crystal; symmetry; system; functional; calculated bandgap energy [eV]; experiment
B2NP; P-3m1; at 3 GPa; rVV10; 0.00; -
B1 RbH; -; biaxially strained by +1.5% in the (001) plane; GW (G₀W₀@PBE); 5.13; unstrained RbH (Fm-3m): band gap = 4.91 eV (powder, optical transmission)
CdZnTe2; Pmn21; +2% (001) biaxial strain, out-of-plane dimension fixed; HSE06@PBE; 1.48; -
B3P2N; Cmc21; -; r²SCAN; 0.94; -
wurtzite AlAs; P63mc; -; HSE; 2.47; AlAs (F-43m): band gap = 2.16 eV (298 K)
cinnabar HgTe; P3121; -; HSE; 0.72; HgTe (phase not stated): band gap = 0.0 eV (zero-gap material)
wurtzite AlN; -; -; r²SCAN+D3(BJ); 4.96; band gap = 6.02 eV (wurtzite, 298 K)
ZrSiO4; F-43m; -; PBE0@PBE; 7.22; ZrSiO4 (I41/amd): band gap = 7.1 eV (estimate from synchrotron-excited luminescence spectra)
Sc2YGaN4; Pmmm; -; GW (G₀W₀@PBE); 1.30; -
SnGeSiO6; P2; -; r²SCAN; 3.36; -
Ca3P2; P-3m1; [11-20] axis strained uniaxially by +1%; GGA-PBEsol; 0.73; -
MoSiC2; P63mc; under an applied pressure of 5 GPa; r²SCAN; 0.00; -
rutile TiO2; -; +1.5% (100) biaxial strain, out-of-plane dimension fixed; DFT-LDA; 1.75; unstrained TiO2 (rutile, P42/mnm): band gap = 3.05 eV (crystalline)
Sr2CaTi3O9; P4/mmm; -; AM05; 1.82; -
CsZnBr3; P63/mmc; -; HSE06@PBE; 4.54; -
Ta2NbCo9; P-3m1; [11-20] axis strained uniaxially by +1.5%; DFT-LDA; 0.00; -